Within PBEsol ΔSCF, scaled to measurement, Sr3H2(BH4)2F2 (No. 12) is found to have an energy of Ce³⁺'s lowest 4f-5d absorption of 1.82 eV and an energy of Ce³⁺'s 5d-4f emission of 1.39 eV.